DFT results

RbLiCdS$_2$ (P3m1), using the CsLiCdS$_2$ cell parameters by rSCAN -> calculated smallest direct gap 1.715 eV
In2AlBAs4 (Amm2) by HSE06 -> calculated smallest direct gap 0.234 eV
ordered GeSe$_{0.5}$Te$_{0.5}$ (R3m) by rVV10 -> calculated smallest direct gap 1.141 eV
Al$_6$P$_2$As$_3$Sb (P3m1) by HISS -> calculated smallest direct gap 1.522 eV
strontium aluminate (C2), ε$_{biax}$ = +1.5% in the (010) plane, all other strains zero by LDA -> calculated smallest direct gap 4.071 eV [experimental value: unstrained SrAl2O4 (P21): optical gap = 6.5 eV (onset of fundamental absorption in VUV spectra)]
GaAl2BN4 (I-4), at 2 GPa by HSE06 -> calculated smallest direct gap 4.370 eV
ordered In$_{0.25}$Al$_{0.75}$N (Pmm2) by HISS -> calculated smallest direct gap 4.268 eV
Zn5S4Te (R3m), at 4.5 GPa by evGW0@PBEsol -> calculated smallest direct gap 1.388 eV
Ca$_2$GeTe$_3$ (P$\bar{3}$m1) by GGA-PBEsol -> calculated smallest direct gap 1.543 eV
CdZn$_4$Se$_4$Te (Cm) by r²SCANh+SOC -> calculated smallest direct gap 1.809 eV
Cs4TlCl5 (I4), +2.4% uniaxial strain along [100], other dimensions held by LDA -> calculated smallest direct gap 4.099 eV
HfSi3C4 (P-4m2) by DD-RSH-CAM -> calculated smallest direct gap 1.834 eV
Al$_4$P$_2$AsSb (P3m1) by r²SCAN+D3(BJ) -> calculated smallest direct gap 0.949 eV
GaAl$_5$P$_6$ (P$\bar{4}$m2) by B1WC -> calculated smallest direct gap 2.326 eV
lanthanum yttrium oxide (P$\bar{3}$m1), uniaxially strained by -1% along [0001] by GGA-PBEsol -> calculated smallest direct gap 3.841 eV
ordered MgS$_{0.8}$Te$_{0.2}$ (I$\bar{4}$m2) by r²SCAN+D3(BJ)-ATM -> calculated smallest direct gap 2.585 eV